First-principles data

According to PBE+D3(BJ), ordered HfS0.5Se1.5 (space group P3m1) (uniaxially strained by +2.4% along [11-20]) has a volume of 24 Å³ per atom.
According to r²SCAN, Ru6Ir (space group P-3m1) (under biaxial strain of +0.8% in the (10-10) plane) has a volume of 14 Å³ per atom.
According to r²SCAN, wurtzite ZnO (space group P63mc) (-1.2% uniaxial strain along [0001]) has a volume of 12 Å³ per atom. When unstrained ZnO (P63mc) is measured, the volume is 11.90 Å³/atom (298 K, diffraction).
At the PBEsol level, rock-salt LuTe (space group Fm-3m) shows a volume of 26 Å³ per atom. Measurements on LuTe (Fm-3m) find a volume of 26.48 Å³/atom (diffraction).
At the SevenNet-0 (machine-learned potential) level, In6NP5 (space group C222) shows a volume of 24 Å³ per atom.
According to PBEsol, Fe2CoNi2 (space group R-3m) has a volume of 11 Å³ per atom.
At the PBE level, ordered Si0.5Ge0.5 (space group P-6m2) (under biaxial strain of -1.5% in the (10-10) plane) shows a volume of 22 Å³ per atom.
According to PBE, Pt has a volume of 16 Å³ per atom. As measured, it has a volume of 15.08 Å³/atom (diffraction).
At the PBEsol level, layered perovskite Li2La2Ti3O10 (external pressure of 8 GPa) shows a volume of 11 Å³ per atom.
According to r²SCAN, CsScPBr (space group R3m) has a volume of 30 Å³ per atom.
At the PBE level, RuSi2 (space group Fm-3m) shows a volume of 15 Å³ per atom.
At the optB88-vdW level, GeTi3O8 (space group P2/m) shows a volume of 10 Å³ per atom.
At the PBEsol level, WSiO4 (space group F-43m) (external pressure of 1.5 GPa) (remark: doubtful) shows a volume of 22 Å³ per atom.
At the PBEsol level, Cu3Sn (space group P6_3/mmc) shows a volume of 14 Å³ per atom. As measured, Cu3Sn (Cmcm) has a volume of 14.29 Å³/atom (293 K, diffraction).
At the LDA level, SeS2 (space group C2) (under biaxial strain of -2% in the (010) plane) shows a volume of 21 Å³ per atom.
At the LDA level, Co7Ge2Si2 (space group P3m1) (under biaxial strain of +1% in the (10-10) plane) shows a volume of 11 Å³ per atom.
According to PBE, InP (space group P6_3/mmc) has a volume of 22 Å³ per atom. In the lab, InP (F-43m) shows a volume of 25.41 Å³/atom (diffraction).
At the MACE-MPA-0 (machine-learned potential) level, CuPt-type In0.5Ga0.5As shows a volume of 27 Å³ per atom.
At the LDA level, In3Sb (space group Pmm2) (-1.2% biaxial strain in the (100) plane) shows a volume of 25 Å³ per atom.
According to LDA, NaAgCl2 (space group P-3m1) has a volume of 20 Å³ per atom.
According to PBE, NiAs-type IrSn (uniaxially strained by +1.5% along [1-100]) has a volume of 20 Å³ per atom. When unstrained IrSn (P63/mmc) is measured, the volume is 19.05 Å³/atom (diffraction).
According to PBE, CsCl-type NiAl has a volume of 12 Å³ per atom. Experimentally, it has a volume of 11.96 Å³/atom (diffraction).
At the PBEsol level, In2Ga2As3Sb (space group R3m) (-0.75% uniaxial strain along [0001]) shows a volume of 27 Å³ per atom.
At the PET-OMat-S (machine-learned potential) level, Na2LiAg2F5 (space group Imm2) (external pressure of 9 GPa) shows a volume of 12 Å³ per atom.